Li4C3N2 (No. 123) by r2SCAN meta-GGA => calculated band gap 4.14 eV
orthorhombic lithium superoxide by r2SCAN meta-GGA => volume 9.0 Å³ per atom; vs lab value: volume 9.61 Å³/atom (diffraction)
Ti2Hf3N6 (No. 166) by DFT (PBEsol) => density 9.33 g/cm³, energy above competing phases 116 meV/atom, states at Fermi level 0.20 per eV per atom
NaTeO3F (P21/c) by r²SCAN+rVV10 => magnetic moment 0.00 μB per atom
Zn18ScLa17Si18 (No. 187) by r2SCAN meta-GGA => volume 22.3 Å³ per atom
MgV2O8H4(100) (No. 5) by r²SCAN+rVV10 => surface energy 0.31 J/m²
Mo3HgTe3 (No. 176) by BEEF-vdW => volume 34.3 Å³ per atom
BeIr2Fe(210) (No. 225) by r2SCAN meta-GGA => surface energy 2.89 J/m²
GaB4As5 (No. 82) by r2SCAN meta-GGA => shear modulus 107 GPa, Young's modulus 249 GPa
AlRbTe2 (No. 15) by r²SCAN+rVV10 => calculated band gap 2.26 eV
CoFeAs4 (No. 10) by r2SCAN meta-GGA (remark: the magnetic order is undecided) => largest atomic moment 0.81 μB, magnetisation 0.00 T, size of the spin polarisation at Fermi level 17 %, lead of parallel spins over the best other order -4 meV per magnetic atom
ScPt5Ge (P4/mmm) by DFT-LDA => volume 15.5 Å³ per atom
MoTaO4 (No. 109) by r2SCAN meta-GGA => formation energy -2.55 eV per atom
Ni14Ca2B (No. 136) by r2SCAN meta-GGA => volume 12.3 Å³ per atom
C2H6ON2(001) (No. 14) by r²SCAN+rVV10 => surface energy 0.14 J/m²
ZrSi63 (No. 215), spin-unpolarized by r2SCAN meta-GGA => formation energy 0.04 eV per atom